Computed values

AlBN2 (space group #59), P = 2 GPa | PBE0@PBE | calculated band gap 5.32 eV
HfTiN2 (space group P-6m2), -3% biaxial strain in the (11-20) plane, other dimensions held | DFT-PBE | calculated band gap 0.00 eV
Ti2CO (space group R-3m), +1% biaxial strain in the (11-20) plane | DFT (LDA) | calculated band gap 0.00 eV
cubic lanthanum aluminate (space group #221), -3% uniaxial deformation along [111] | DFT-PBEsol | calculated band gap 3.30 eV [measured: unstrained LaAlO3 (R-3c): band gap 5.6 eV (single crystal, optical measurement)]